Simulation summary

## Ge$_{2}$MgO$_{6}$Zn [C2/c]
PBE+D3(BJ) results
remark: doubtful: it includes the strain energy of another functional's geometry
energy of formation: -1.87 eV per atom

## ordered Sr$_{0.5}$Ca$_{0.5}$Cl$_{2}$ [R$\bar{3}$m]
rev-vdW-DF2 results
volume: 26.8 Å³ per atom

## GeSiTi [C2/c]
PBEsol results
volume: 14.6 Å³ per atom

## In2GaAs3 [I-4m2], (100) surface, 8.4 Å film
PW91 results
theoretical band gap: 0.86 eV

## Al$_{3}$Bi$_{2}$InSb$_{2}$ [Fmm2]
optB88-vdW results
energy of formation: 0.02 eV per atom

## Mg2SnSiN4 [I-4], Ag substituting for Mg (site 1 of 2), 1 in 8
PBEsol results
lattice constant a: 4.756 Å
lattice constant c: 8.712 Å
mean distance from the doped site to its 4 nearest neighbours: 2.221 Å
change in volume per atom: 0.926 %

## HfTiO4 [P2/c], (001) surface, 7.6 Å film
r2SCAN results
electron affinity: 3.55 eV

## Co$_{2}$SnV [Fm$\bar{3}$m], (110) facet, 4.3 Å thick film
RPBE results
remark: doubtful
theoretical band gap: 0.00 eV

## In3Al2BP3Sb3 [P31m]
PBE results
hole mass (harmonic mean over directions): 0.171 m_e

## ordered MoSe$_{0.25}$Te$_{1.75}$ [P3m1], V$_\text{Te}^{0}$ (site 6 of 7), relative to the pure elements, supercell of 36 atoms
LDA results
remark: doubtful: it includes the strain energy of another functional's geometry
defect formation energy: 2.88 eV

## ferroelectric lithium niobate [R3c], (11$\bar{2}$0) facet, 10.4 Å thick film
HSE06@PBE results
ionization potential: 7.85 eV

## TiPtSi2 [Pmn21], (100) surface, 6.1 Å film
optB88-vdW results
work function: 4.82 eV

## PbCdSSe [R3m]
PBE results
volume: 29.6 Å³ per atom

## aluminum tantalate [C2/m], (001) facet, 12.4 Å thick film
WC results
electron affinity: 3.08 eV

## InPb [C2/m], (010) facet, 13.7 Å thick film
SevenNet-0 (machine-learned potential) results
surface energy: 0.22 J/m²

## CrMoSi$_{2}$ [P2$_{1}$], (001) facet, 14.1 Å thick film
PBEsol results
remark: doubtful
density of states within about 0.2 eV of the Fermi level: 0.844 states/eV per atom

## B$_{5}$Hf$_{2}$Nb$_{4}$ [C2]
LDA results
density of states within about 0.4 eV of the Fermi level: 0.378 states/eV per atom

## ordered PbSe$_{0.2}$Te$_{0.8}$ [I4/mmm], Sb$_\text{Pb}$ (next to 1 Se and 5 Te), doped with 10% antimony
r2SCAN results
lattice constant a: 4.556 Å
lattice constant c: 32.45 Å
mean distance from the doped site to its 6 nearest neighbours: 3.168 Å
change in volume per atom: -0.547 %

## Ga2SeS [P3m1], sheet, 1 layer
r2SCAN results
remark: doubtful: it includes the strain energy of another functional's geometry
energy of formation: -0.71 eV per atom

## CdZnS2 [P63mc]
HSE06 results
theoretical smallest direct gap: 2.411 eV

## potassium hexachloropalladate(IV) [Fm$\bar{3}$m], O$_\text{Cl}$, site fraction 1/24
PBE results
theoretical widest gap near the Fermi level: 0.760 eV
theoretical gap between filled and empty levels: 0.000 eV

## ordered TiSi$_{0.5}$Ge$_{0.5}$ [P2/m], V$_\text{Ge}^{0}$, relative to the pure elements, supercell of 24 atoms
r2SCAN results
remark: doubtful: it includes the strain energy of another functional's geometry
defect formation energy: 1.80 eV

## ordered Hf$_{0.75}$Zr$_{0.25}$O$_{2}$ [I$\bar{4}$2m], V$_\text{Hf}^{0}$ (site 2 of 2), relative to the pure elements, supercell of 24 atoms
LDA results
remark: doubtful: it includes the strain energy of another functional's geometry
defect formation energy: 17.46 eV

## Ge [I41/amd], under +0.5% of biaxial strain in the (001) plane
GFN1-xTB (tight binding) results
density of states within about 0.4 eV of the Fermi level: 0.061 states/eV per atom

## HgMg$_{3}$O$_{6}$Zn$_{2}$ [C2]
MACE-MPA-0 (machine-learned potential) results
shear modulus (Hill average): 35.79 GPa
Young's modulus (Hill average): 96.19 GPa
highest zone-centre vibration of the computed cell: 505.5 cm⁻¹
energy of mixing from MgZnO2 and MgHgO2 in the P-4m2 structure: 4.377 meV/atom

## NiPt [R$\bar{3}$m], (11$\bar{2}$0) facet, 8.0 Å thick film
LDA results
surface energy: 2.60 J/m²

## diplatinum silicide [P31m], Pt$_\text{Si}^{0}$ (site 2 of 2), supercell of 27 atoms
SCAN results
density of states within about 0.4 eV of the Fermi level: 0.406 states/eV per atom

## chromium phosphide [P6$_{3}$/mmc], (11$\bar{2}$0) facet, 9.1 Å thick film
LDA results
remark: doubtful
work function: 4.90 eV

## lutetium [P6$_{3}$/mmc], (11$\bar{2}$0) facet, 10.4 Å thick film
r2SCAN results
work function: 3.18 eV
lab value: Lu (P63/mmc): work function 3.3 eV (experimental value quoted from Michaelson's 1977 compilation)

## N$_{3}$NbTa$_{2}$ [Cm], C$_\text{N}$ (next to 1 Nb and 5 Ta), doped with 16.7% carbon
WC results
remark: doubtful
density of states within about 0.4 eV of the Fermi level: 0.279 states/eV per atom

## BiSbTe3 [R-3m], sheet, 3 layers
PBE+D3(BJ) results
hole mass (harmonic mean over directions): 0.608 m_e

## IrNi$_{3}$Si$_{4}$ [Pm]
PBE results
lattice constant a: 5.261 Å
lattice constant b: 3.365 Å
lattice constant c: 5.823 Å